compound, symmetry, method, bulk resistivity at room temperature [uOhm cm], experiment
Sc5Ge3, P6_3/mcm, DFT (r2SCAN), 87, -
plutonium monobismuthide, Fm-3m, DFT (PBEsol), 54, -
LaPdHg, P-62m, PBEsol with spin–orbit coupling, 51, -
La2Ir2Cu, Immm, DFT (r2SCAN), 42, -
Fe4Ni5, I4/mmm, DFT (PBEsol), 3, -
Y2VIr3, R-3m, PBEsol with spin–orbit coupling, 24, -
ScCd3, P63/mmc, DFT (r2SCAN), 19, -
Heusler YAu2In, Fm-3m, DFT (r2SCAN), 21, -
MnIr4, I4/m, DFT (PBEsol), 20, -
VNi2Zn, P4/mmm, DFT (r2SCAN), 13, -
PrNiGe2, Cmcm, DFT (r2SCAN), 24, -
Zr2Fe3Ge, P63/mmc, DFT (PBEsol), 33, -
monoclinic CoGe, C2/m, DFT (r2SCAN), 15, "CoGe (phase not stated): resistivity = 220 μΩ cm (300 K, approximate value, undoped)"
HoRh2B2C, I4/mmm, DFT (r2SCAN), 19, -
Mg3RhAu2In3, P-62m, PBEsol with spin–orbit coupling, 18, -
EuAuP, P6_3/mmc, DFT (PBEsol), 49, -
Mn2Au, I4/mmm, DFT (PBEsol), 17, "resistivity = 16 μΩ cm (tetragonal I4/mmm, single crystal, in the basal plane, 300 K, four-point resistivity)"
Ca2Cu6P5, I4/mmm, DFT (r2SCAN), 39, "resistivity = 9 μΩ cm (roughly, at room temperature, by a four-probe method, on a polycrystal)"
CrB-type ThRh, -, PBEsol with spin–orbit coupling, 16, -
Ni4GeSi3, P2_1/m, DFT (PBEsol), 10, -
CuSi, Immm, DFT (r2SCAN), 7, -
CrB-type ThRu, -, DFT (r2SCAN), 29, -
UPdAs2, P4/nmm, DFT (PBEsol), 37, -
HfGe, Fm-3m, DFT (r2SCAN), 24, "HfGe (Pnma): resistivity = 160 μΩ cm (polycrystal, 293 K, four-probe)"